compound & symmetry & system & functional & remark & result & experimental value \\
\hline
LaAsO$_{4}$ & I4$_{1}$/a, No. 88 & - & DFT (r2SCAN) & with most of the surface rearranged & elongation of the crystal's equilibrium form 1; flatness of the equilibrium crystal habit 1.18; largest {hkl} Wulff area fraction 59 %; average surface energy of the equilibrium crystal shape 0.88 J/m^2; 5 nm particle formation energy -2.499 eV per atom; Wulff crystal sphericity 0.92 & - \\
Cu$_{21}$IrRh$_{6}$Mg$_{14}$ & R$\bar{3}$, No. 148 & (0001)-oriented surface & DFT (r2SCAN) & on the Mg side of (0001), next to Ir & CH$_{4}$ dissociation barrier starting from the gas-phase molecule at the r2SCAN level 0.40 eV; r2SCAN E$_{act}$ for CH$_{4}$_ads dissociation 0.51 eV; DFT-r2SCAN transition-state energy for bond cleavage in CH$_{4}$ 0.40 eV & - \\
SnSO4 & Pnma & compare: mixture & DFT-PBEsol & - & V$_{0}$ (PBEsol) 13.90 Å³/atom; energy of formation ΔE$_{f}$ (GGA-PBEsol) -1.446 eV per atom & volume 13.87 Å³/atom (diffraction), formation enthalpy -887 kJ/mol (298.15 K) \\
Ga$_{12}$Cu$_{3}$Ir$_{5}$ & P3m1, No. 156 & non-spin-polarized & DFT (r2SCAN) & - & ΔH$_{f}$ -0.37 eV per atom & - \\